LDA gives Bi2STeCl2 (P3m1) a mean atomic volume of 28.6 Å³/atom.

r²SCAN-L predicts that Sc4Zr2ZnGaC2 (I4/mmm) has a formation energy from the elements of -0.63 eV per atom.

PET-MAD-S 1.6 (machine-learned potential) gives AgLaZnIn2 (I-4m2) an elastic modulus C11 of 94.22 GPa, an elastic modulus C12 of 53.94 GPa, an elastic modulus C13 of 64.84 GPa, an elastic modulus C33 of 102.0 GPa and an elastic modulus C44 of -11.13 GPa.

r2SCAN predicts that W2TaNbC4 (Pmmm) (on the lattice of Ti2TaNbC4) has a density of states within about 0.2 eV of the Fermi energy of 0.397 states/eV per atom.

MACE-MPA-0 (machine-learned potential) gives Mo2CrMn3 (R-3m) ((0001) plane strained biaxially by +1%) (remark: without LO-TO splitting) a highest optical phonon frequency at Γ of 248 1/cm.

r2SCAN gives CaLaCu2As2 (P-3m1) (lattice parameters set to CaLaPd2As2 values) a lowest zone-center optical phonon frequency (negative if imaginary) of 83.40 1/cm.

r2SCAN gives NaZnCdGaO4 (I-4) a mean atomic volume of 13.3 Å³/atom.

MACE-MPA-0 (machine-learned potential) predicts that ordered Cd0.2Zn0.8O (I4/mmm) has a formation energy from the elements of -1.33 eV per atom.

PET-OMAD-S (machine-learned potential) predicts that CdLaAg2 (R-3m) has a shear modulus (VRH average) of 17.34 GPa, a Young's modulus (Voigt–Reuss–Hill average) of 47.36 GPa, an elastic modulus C11 of 102.0 GPa, an elastic modulus C12 of 55.24 GPa, an elastic modulus C13 of 44.31 GPa and an elastic modulus C33 of 62.06 GPa.

PBEsol gives HfPdNiAl (F-43m) a density of states within about 0.2 eV of the Fermi energy of 0.651 states/eV per atom, a ⟨v_F⟩ of 4.186 10⁵ m/s, a Drude plasma energy ħω_p averaged over directions of 4.733 eV and a ρ × λ (directional average) of 10.18 10⁻¹⁶ Ω m².

PBEsol predicts that Mo4Rh3Pt (Cmm2) has a formation energy from the elements of -0.28 eV per atom.

MS-B86bl gives W2PtNi (Pmm2) a mean atomic volume of 14.1 Å³/atom.

HSE06 gives SrNiZnGa (R3m) a mean atomic volume of 21.6 Å³/atom.

HSE06 predicts that Al4BAs5 (R3m) (remark: doubtful: it includes the strain energy of another functional's geometry) has a formation energy from the elements of -0.38 eV per atom.

LDA predicts that Fe4Al3 (I4/mmm) (+4.5% uniaxial strain along [001]) has a density of states within about 0.2 eV of the Fermi energy of 0.743 states/eV per atom, a spin polarization P close to the Fermi level of -13.36 % and a largest local spin magnetic moment μ_spin of 1.995 Bohr magnetons.

HSE06 predicts that ordered In0.5Ga0.5P0.5Sb0.5 (Pmm2) (remark: without LO-TO splitting) has a highest optical phonon frequency at Γ of 323 1/cm.

evGW0@r²SCAN gives AuCN (P6mm) a calculated lowest direct bandgap of 2.377 eV.

PBEsol gives ordered In0.2Ga0.4Al0.4N (R3m) a formation energy from the elements of -0.74 eV per atom.

HSE06 gives CdPb2As2 (R-3m) a density of states within about 0.2 eV of the Fermi energy of 0.235 states/eV per atom.

Experimentally, unstrained AgAlO2 (P63/mmc) has a volume of 11.09 Å³/atom (diffraction). PBEsol predicts that AgAlO2 (silver aluminate) (P63/mmc) ([1-100] axis strained uniaxially by +0.75%) has a mean atomic volume of 11.0 Å³/atom.

LDA gives FeGa2Te4 (P-42m) (remark: not the ground state) a calculated E_g of 0.00 eV.

r²SCAN+SOC gives Ba2HgAuAs2 (P-6m2) a formation energy from the elements of -0.93 eV per atom.

CHGNet 0.3.0 (machine-learned potential) predicts that TiMoGe2Si2 (Amm2) ([001] axis strained uniaxially by +1%) has an energy relative to the unstrained structure of 0.771 meV per atom and a uniaxial stress σ (positive in tension) of 1.548 GPa.

LDA predicts that Mg2Zn3Se4Te (R3m) has a mean atomic volume of 24.5 Å³/atom.

PBEsol gives ordered Ba0.5Ca0.5AuAs0.75P0.25 (Cm) a lowest zone-center optical phonon frequency (negative if imaginary) of 49.44 1/cm.

When InN (P63mc) is measured, the band gap is 0.7 eV (approximate). sX-LDA gives InN (indium nitride) (R3m) a calculated lowest direct bandgap of 0.168 eV.

HSE06 predicts that CsTl2InCl6 (R3) (lattice parameters set to CsK2InCl6 values) has a lowest zone-center optical phonon frequency (negative if imaginary) of 28.44 1/cm.

r2SCAN gives Li2SiSe3 (Cc) (remark: doubtful) a CBM effective mass of 1.24 m₀.

LDA gives Sr2CuGa3 (P-6m2) (remark: doubtful: it relaxed to a cell whose proportions differ from the given one's by over 8%) a mean atomic volume of 23.1 Å³/atom.

PET-OMat-S+D3(BJ) (machine-learned potential) predicts that HgBe5S3Se3 (P3m1) has an elastic modulus C44 of 40.92 GPa, a Hill-averaged Poisson ratio of 0.257, a speed of sound (longitudinal, polycrystalline) of 5.461 km s⁻¹, an isotropic aggregate V_S of 3.123 km s⁻¹ and a Θ_D (elastic) of 401.7 K.

HSE12 gives In3Al3P5As (P3m1) a calculated E_g of 1.86 eV.

HSE06 predicts that Zr5Te (C2/m) (remark: doubtful: it relaxed to a cell whose proportions differ from the given one's by over 8%) has a formation energy from the elements of -0.26 eV per atom.